Simulation summary

Crystal & Space group & Case & experiment & Theory & Remark & Result \\
\hline
ordered InP$_{0.75}$Sb$_{0.25}$ & P3m1 & same cell size and shape as In$_{4}$As$_{3}$Sb & - & optB88-vdW & - & calculated band-gap energy 0.00 eV \\
Al4P3As & Amm2 & -1.2% uniaxial strain along [010] & - & PBEsol & without LO-TO splitting & top zone-centre optical mode 430 cm^-1 \\
Ruddlesden-Popper TiSr$_{2}$O$_{4}$ & I4/mmm & - & band gap = 3.33 eV (Ruddlesden-Popper n=1 layered perovskite, tetragonal, powder, UV-Vis diffuse reflectance) & PBEsol & - & calculated band-gap energy 1.97 eV \\
PtPdSi & F-43m & - & - & PBE & - & atomic volume 15.7 A^3/atom \\
ordered Mg$_{0.5}$Hg$_{0.5}$Cl$_{2}$ & P-4m2 & - & - & PBE+D3(BJ) & - & unit cell dimension a 4.026 Å; lattice constant c 10.02 Å; ρ 3.748 g cm⁻³; average nearest-neighbor distance ⟨d$_{NN}$⟩ 2.449 Å; shortest Mg–neighbor distance in the first coordination shell 2.368 Å; largest Mg–ligand distance in the first coordination shell 2.368 Å \\
rock-salt ZnO & - & - & ZnO (P63mc): volume = 11.90 Å³/atom (293 K, diffraction) & PBE+D3(BJ) & - & atomic volume 9.9 A^3/atom \\
Ca5Cl2Br8 & P4/n & - & - & PBE & - & calculated E$_{g}$ (direct) 4.431 eV \\
WSi & Cmmm & - & - & optB88-vdW & - & DOS near E$_{F}$ (about ±0.2 eV) 0.628 states/eV per atom \\
Zn$_{3}$Hg$_{2}$S$_{4}$Se & Imm2 & - & - & LDA (VWN) & - & calculated E$_{g}$ (direct) 0.340 eV \\
LaGe & Pnma & - & - & PBE & doubtful: it includes the strain energy of another functional's geometry & enthalpy of formation -0.84 eV per atom \\
FeB-type MnB & Pnma & - & formation enthalpy = -75.3 kJ/mol (orthorhombic, 298.15 K) & PET-OMat-S (machine-learned potential) & - & enthalpy of formation -0.53 eV per atom \\
ZnCdSn$_{2}$O$_{4}$ & P4/mmm & - & - & PBEsol & - & enthalpy of formation -0.94 eV per atom \\